compound; space group; system; functional; remark; result; experiment
InZr₂Sc; P4/mmm, tetragonal; -; r2SCAN meta-GGA; -; "density 6.33 g/cm³; energy above competing phases 40 meV/atom; cohesive energy 4.74 eV/atom; states at Fermi level 0.89 per eV per atom"; -
In₂ScS₄; C2/m, monoclinic; -; r²SCAN+rVV10; -; magnetic moment 0.00 μB per atom; -
TlPd₅Se; P4/mmm, tetragonal; -; r2SCAN meta-GGA; -; formation energy -0.26 eV per atom; -
zincblende MgTe; -; -; HSE06 hybrid DFT; -; "calculated least direct gap 3.27 eV; calculated band gap with spin-orbit coupling 2.99 eV"; band gap = 3.5 eV (quoted in the Experimental column of Table 1), band gap = 3.6 eV
Ga₄NiLu; Cmcm, orthorhombic; (010) surface plane; RPBE; -; adsorption energy of whole CO2 in RPBE -0.19 eV; -
L12 Fe3Ga; Pm-3m; (111) surface; r2SCAN meta-GGA; on (111), next to Fe; "barrier to splitting adsorbed H2O in r2SCAN 0.73 eV; barrier to splitting gaseous H2O in r2SCAN 0.41 eV; energy of H2O's fragments side by side in r2SCAN -1.33 eV; transition-state energy for splitting H2O in r2SCAN 0.412 eV"; -
InCa₃P₃; Pnma, orthorhombic; -; r²SCAN+rVV10; -; bulk modulus 54 GPa; -
InBi₇Sb₈O₃₂; C2, monoclinic; -; r2SCAN meta-GGA; -; magnetic moment 0.00 μB per atom; -
Sn₁₈Hf₃₆GeP₁₇; P3̄m1, trigonal; -; r2SCAN meta-GGA; -; magnetic moment 0.00 μB per atom; -
Zn₂BaO₃; Immm, orthorhombic; -; r²SCAN+rVV10; -; "density 6.67 g/cm³; energy above competing phases 8 meV/atom; cohesive energy 4.45 eV/atom"; -
Pt₃Li₃As₂; Cmcm, orthorhombic; -; r2SCAN meta-GGA; -; "density 10.30 g/cm³; energy above competing phases 58 meV/atom; cohesive energy 4.07 eV/atom; states at Fermi level 0.23 per eV per atom"; -
ZnCu₂O₄; I4₁/amd, tetragonal; -; r²SCAN+U+rVV10; -; bulk modulus 109 GPa; -